DFT results

- PtCu5 (C2/m): DFT (r2SCAN) formation enthalpy -0.08 eV/atom
- HfIrSn (Pnma): SCAN (remark: doubtful: it includes the strain energy of another functional's geometry) formation enthalpy -0.61 eV/atom
- corundum-type V₂O₃ (R3̄c): hybrid DFT (HSE06) (remark: doubtful: it includes the strain energy of another functional's geometry) formation enthalpy -2.81 eV/atom; vs measured: formation enthalpy = -1219 kJ/mol (298 K)
- HfZr₂TiS₄O₄ (C2): DFT (LDA) (remark: doubtful: it includes the strain energy of another functional's geometry) formation enthalpy -2.39 eV/atom
- Nb6WCN6 (P3m1): r2SCAN+SOC formation enthalpy -1.14 eV/atom
- Pd₅Pt₃Te₁₂ (Pm): OFR2 (remark: doubtful: it includes the strain energy of another functional's geometry) formation enthalpy -0.36 eV/atom
- VO₂ (I4/m): SOGGA (remark: doubtful: it includes the strain energy of another functional's geometry) formation enthalpy -2.35 eV/atom; vs measured: V2O4 (alpha, P21/c): formation enthalpy = -1427.2 kJ/mol (298 K)
- Cu₇GaSi₂ (I4/mmm): MACE-MPA-0 (machine-learned potential) formation enthalpy -0.01 eV/atom
- Pt8Ag3PdGe4 (Cm): DFT (r2SCAN) formation enthalpy -0.21 eV/atom
- Sc₂Te₃ (R3̄c): optPBE-vdW (remark: doubtful: it includes the strain energy of another functional's geometry) formation enthalpy -1.23 eV/atom
- Ga₂AlTe₄ (I4̄2m): hybrid DFT (HSE06) (remark: doubtful: it includes the strain energy of another functional's geometry) formation enthalpy -0.37 eV/atom
- SrYCuSe₃ (Cmcm): r2SCAN+D3(BJ) formation enthalpy -1.82 eV/atom
- Ca₂Zn₃ (Immm): TM (remark: doubtful: it includes the strain energy of another functional's geometry) formation enthalpy -0.19 eV/atom
- LaTa2Fe3 (P4/mmm): AM05 (remark: doubtful: it includes the strain energy of another functional's geometry) formation enthalpy 0.01 eV/atom
- Al4CO4 (Cmc21): AM05 (remark: doubtful: it includes the strain energy of another functional's geometry) formation enthalpy -2.20 eV/atom; vs measured: formation enthalpy = -2303 kJ/mol (powder, 298.15 K, vapour pressure measurements)
- KAlS₂ (C2/c): DFT (LDA) (remark: doubtful: it includes the strain energy of another functional's geometry) formation enthalpy -1.37 eV/atom
- Ca₃NiMnO₆ (R3̄c): DFT (PBEsol) (remark: not the ground state) formation enthalpy -2.35 eV/atom
- TiMo₂Si₆ (C222): hybrid DFT (HSE06) formation enthalpy -0.54 eV/atom
- ZrTi₂SiO₈ (Cmmm): DFT (r2SCAN) formation enthalpy -3.22 eV/atom
- SnSb₃Te₆ (Cm), nanosheet, 1 layer: SOGGA (remark: doubtful: it includes the strain energy of another functional's geometry) formation enthalpy -0.08 eV/atom
- Hf₂Co₂Au (P4/mbm): DFT (LDA) (remark: doubtful: it includes the strain energy of another functional's geometry) formation enthalpy -0.52 eV/atom
- NaAlI₄ (I4̄): r2SCAN+rVV10 (remark: doubtful: it includes the strain energy of another functional's geometry) formation enthalpy -1.23 eV/atom
- LaCoIr (Imma): DFT (PBEsol) formation enthalpy -0.40 eV/atom
- Cd6SnO8 (Fm-3m): DFT (r2SCAN) formation enthalpy -1.39 eV/atom
- Al₂Sn₂Si₂O₁₁ (P1̄): SevenNet-l3i5+D3(BJ) (machine-learned potential) formation enthalpy -2.31 eV/atom
- SrIrZnSn (R3m): MACE-MPA-0 (machine-learned potential) formation enthalpy -0.40 eV/atom
- Ag₄TeO₅ (I4/m): DFT (r2SCAN) (remark: doubtful) formation enthalpy -0.53 eV/atom
- Cd₆Se₅Te (P31m): N12 (remark: doubtful: it includes the strain energy of another functional's geometry) formation enthalpy -0.50 eV/atom
- YHg₃ (P6₃/mmc): DFT (r2SCAN) formation enthalpy -0.43 eV/atom
- Co₃PdZr₂Si₄ (C222): PET-OMat-S (machine-learned potential) formation enthalpy -0.77 eV/atom
- Mn2CoAl (F-43m): hybrid DFT (HSE06) formation enthalpy -0.08 eV/atom
- Mn₆Sn₂CN (C2/m): DFT (r2SCAN) (remark: doubtful) formation enthalpy -0.13 eV/atom